* B20 RhSn: PBEsol ratio of the highest to the lowest resistivity by direction 1.00, phonon-limited resistivity at 300 K along the best direction 47.76 μΩ cm, resistivity at 300 K of a square wire 8 nm wide 118.9 μΩ cm
* Hg2GeO4 (Fddd): HSE06 theoretical least direct gap 2.84 eV, density 8.10 g/cm³, energy above competing phases -6 meV/atom
* spinel zinc gallate: r2SCAN density 6.18 g/cm³, energy above competing phases -54 meV/atom, cohesive energy 4.66 eV/atom [measured: density 6.17 g/cm³ (spinel, single crystal)]
* rhombohedral sodium thiocyanate (NaSCN) (R3m, rhombohedral): HSE06 theoretical band gap 5.09 eV
* hexagonal CuNiSn₂ (P6₃/mmc, hexagonal): r2SCAN volume 18.4 Å³ per atom
* monoclinic BrSSm (P2₁/c, monoclinic): r²SCAN+rVV10 volume 27.0 Å³ per atom
* MgH2 (Pbcn): r²SCAN+rVV10 net moment 0.00 μB per atom
* rhombohedral BaCdLi₈ (R3m, rhombohedral): r²SCAN+rVV10 volume 25.4 Å³ per atom
* pyrite-type nickel diphosphide: r²SCAN, at 300 K with vibrations volume at 300 K with vibrations by r2SCAN 13.55 Å³ per atom [measured: NiP2 (C2/c): volume 14.50 Å³/atom (diffraction)]
* orthorhombic AsTl (Cmcm, orthorhombic): r2SCAN volume 28.1 Å³ per atom
* rhombohedral S₃Se₃Y₄ (R32, rhombohedral): PBEsol rise of pressure for each kelvin at fixed volume and 300 K by PBEsol 1.26 MPa/K, absolute value of the change of pressure for each kelvin at fixed volume and 300 K by PBEsol 1.26 MPa/K
* monoclinic H₂K₂PbS₃ (C2, monoclinic): r2SCAN volume 24.6 Å³ per atom
* orthorhombic Nb₂O₇RaSr (Cmc2₁, orthorhombic): r2SCAN net moment 0.00 μB per atom
* monoclinic LiN₃Ti₂ (C2/m, monoclinic): r2SCAN volume 9.3 Å³ per atom
* Cs2LiAlAs2 (Ibam): r²SCAN+rVV10 change of the mean refractive index with pressure 24.10 10⁻³ per GPa, largest stress-optic coefficient 25.48 per TPa, largest acousto-optic figure of merit for longitudinal sound 44.8 10⁻¹⁵ s³/kg, largest Brillouin figure n⁷p²/ρv 622.4 10⁻⁹ m² s/kg
* brannerite-type thorium titanate: HSE06 volume 12.8 Å³ per atom [measured: volume 12.86 Å³/atom (diffraction)]
* monoclinic yttrium tungstate (Y₂W₃O₁₂) (C2/c, monoclinic): HSE06 theoretical least direct gap 5.32 eV
* NaNbN2 (Fd-3m): r²SCAN+rVV10 hole mass in the heaviest direction 1.23 mₑ, holes' distance to the next band at their edge 0.00 eV, electrons' least distance to the next band, among the states near their edge 0.00 eV, holes' least distance to the next band, among the states near their edge 0.00 eV
* C11b rhenium disilicide: r2SCAN least plasma energy over polarisations 5.31 eV, share of sunlight that a flat surface absorbs 47 %, plasmonic quality −ε1/ε2 at 800 nm 0.82, reflectance at 800 nm 66 %, transmittance of daylight through a film 10 nm thick 64 %
* tetragonal CaF₈Pb₂Ra (P4/mmm, tetragonal): r2SCAN electronic permittivity 2.73, lowest optical vibration 51 cm⁻¹, top vibration frequency 361 cm⁻¹
* trigonal PbSnSr (P-3m1, trigonal): r²SCAN+rVV10 net moment 0.00 μB per atom
* rhombohedral GaMg₂O₆Ta (R3, rhombohedral): r2SCAN density 6.23 g/cm³, energy above competing phases 38 meV/atom, cohesive energy 5.95 eV/atom
* rhombohedral I₂PY₂ (R-3m, rhombohedral): r²SCAN+rVV10 density 5.04 g/cm³, energy above competing phases -98 meV/atom, cohesive energy 4.80 eV/atom, states at Fermi level 0.28 per eV per atom
* orthorhombic Li₂Tl (Cmcm, orthorhombic): r2SCAN net moment 0.00 μB per atom
* monoclinic AlNaO₄Si (Cc, monoclinic): HSE06 electronic permittivity 2.27, lowest optical vibration at Γ 59 cm⁻¹, highest vibration at Γ, with the longitudinal shift 1114 cm⁻¹, polar coupling factor 1/ε∞ − 1/ε0 0.265
* Na2HfF6 (P21/c): HSE06 theoretical least direct gap 9.30 eV
* trigonal Au₃RbS₂ (P-3m1, trigonal): r²SCAN+rVV10 volume 26.4 Å³ per atom
* tetragonal Cl₄MgZn (I-4, tetragonal): rev-vdW-DF2 volume 25.9 Å³ per atom
* orthorhombic In₂LiY (Cmcm, orthorhombic): PBEsol energy of formation -0.48 eV per atom
* tetragonal AcAsO₄ (I4₁/a, tetragonal): r²SCAN, with polar phonons by Feynman's polaron mass of the electrons' large polaron 0.637 mₑ
* orthorhombic AcSrTl₂ (Amm2, orthorhombic): r2SCAN volume 36.3 Å³ per atom
* RbMo3S3 (P63/m): r2SCAN width of the clear window above the lowest plasmon 1.26 eV, width of the hyperbolic range of photon energy 0.49 eV, chroma C* 10, lightness L* 66, redness a* 0.00, yellowness b* -10